crystal; symmetry; functional; remark; computed band gap [eV]; experiment
cesium hydrogen monofluorophosphate; P-1; HSE; -; 7.2; -
Mg2Cd2Te3Se; Cmm2; r2SCAN+rVV10; -; 1.8; -
Al2MoF9; P-3m1; r2SCAN+U; -; 5.0; -
lithium orthoantimonate; P2/c; HSE; -; 5.1; -
Zn2TeS; I-42d; HSE; -; 2.5; ZnS0.5Te0.5 (alloy): band gap = 2.36 eV
Ag2SiTe3; Imm2; HSE; -; 0.0; -
SrHI; P4/nmm; HSE; -; 4.1; -
ZrNiIr; P6_3/mmc; r²SCAN; -; 0.0; -
Au3PSe4; Pmn2_1; r²SCAN; -; 0.5; -
K2HfSi3O9; P6_3/m; HSE; -; 6.7; -
pyrochlore samarium zirconate; -; GW (G₀W₀@r2SCAN); 4f levels left out; 5.4; -
Rb2Th(AsO4)2; P2_1/c; HSE; -; 6.2; -
bismuth(III) oxide; P-42_1c; HSE; -; 2.5; optical gap = 2.27 eV (from a Tauc plot for an indirect gap, at an unstated temperature, by diffuse reflectance, on a powder)
Mn2Ti3O8; C2/m; HSE; -; 3.2; -
In3CrO6; R-3; HSE; -; 3.0; -
ordered Hg0.2Cd0.8Te; R3m; GW (G₀W₀@r2SCAN); -; 1.1; Hg0.2Cd0.8Te (alloy, F-43m): band gap = 1.05 eV (300 K, optical transmission)
K2P2S6; Immm; HSE; -; 2.6; -
Fe3Pd4; C2/m; r²SCAN; -; 0.0; -
Ba6N3Br2F; C2/m; r²SCAN; -; 1.3; -
BaSnF6; R-3m; HSE; -; 7.6; -
Ba2HfTiO6; P4mm; HSE; -; 4.0; BaHf0.5Ti0.5O3 (alloy, amorphous): optical gap = 4.6 eV (film, spectroscopic ellipsometry)
In5P3S3; Pmm2; GW (G₀W₀@HSE06); -; 2.0; -
Cu2Al2Se3S; C2; HSE; -; 2.5; -
CaAgF3; R3c; HSE; -; 4.3; -